DFT results

At the DFT-HSE06 level, trirutile O<sub>6</sub>Ta<sub>2</sub>Zn shows an ε<sub>inf</sub> of 4.66.
At the HSE06+D3 level, antifluorite Mg<sub>2</sub>Sn shows an ε<sub>inf</sub> of 14.8. When Mg2Sn (Fm-3m) is measured, the electronic permittivity is 15.5.
According to B3LYP, NaCl-type SYb has an ε<sub>inf</sub> of 5.87.
According to DFT-r2SCAN, chalcopyrite AgGaS<sub>2</sub> (I-42d) has an ε<sub>inf</sub> of 6.25. When it is measured, the electronic permittivity is 5.7 (chalcopyrite).
According to DFT-HSE06, β-Ga2O3 (C2/m) (on the r2SCAN structure) (remark: on the structure from r²SCAN) has an ε<sub>inf</sub> of 3.59. Experimentally, Ga2O3 (C2/m) has an electronic permittivity of 3.57 (β).
At the DFT-HSE06 level, O<sub>4</sub>WZn (P2/c) shows an ε<sub>inf</sub> of 4.44.
According to RPBE, N<sub>2</sub>O<sub>6</sub>Sr (Pa-3) has an ε<sub>inf</sub> of 2.34. Experiment gives N2O6Sr (Pa-3) an electronic permittivity of 2.46.
According to DFT-PBE, spinel CdCr<sub>2</sub>S<sub>4</sub> (Fd-3m) has an ε<sub>inf</sub> of 10.2. Experimentally, CdCr2S4 (Fd-3m) has an electronic permittivity of 7.6 (polycrystal, 295 K, far-infrared spectra).
At the HSEsol level, 1:2 ordered perovskite Ba<sub>3</sub>MgO<sub>9</sub>Ta<sub>2</sub> shows an ε<sub>inf</sub> of 4.12.
According to RPBE, ErFeO<sub>3</sub> orthoferrite has an ε<sub>inf</sub> of 10.1.
According to r²SCAN with independent particles and r²SCAN's gap, chalcopyrite P<sub>2</sub>SnZn (on the r2SCAN structure) has an ε<sub>inf</sub> of 10.8. Experimentally, it has an electronic permittivity of 8.08 (chalcopyrite, 300 K).
According to r²SCAN+D3, rhombohedral Sb<sub>2</sub>Te<sub>3</sub> (R-3m) has an ε<sub>inf</sub> of 38.3. Experimentally, it has an electronic permittivity of 51 (in the basal plane).
According to r²SCANh, gray Se has an ε<sub>inf</sub> of 6.80. As measured, Se (P3221) has an electronic permittivity of 12 (trigonal, along c, far-infrared reflectivity).
According to HSEsol, cubic spinel CdCr<sub>2</sub>O<sub>4</sub> has an ε<sub>inf</sub> of 4.51. When it is measured, the electronic permittivity is 4.6 (cubic spinel, single crystal, infrared reflectivity fit).
At the DFT-r2SCAN level, orthorhombic I shows an ε<sub>inf</sub> of 9.02.
According to PBEsol+U, RbCoF3 (Pm-3m) (on the r2SCAN+D4 structure) (remark: on the structure from r²SCAN+D4) has an ε<sub>inf</sub> of 2.69. Measurements on it find an electronic permittivity of 2.18 (infrared reflectivity fit).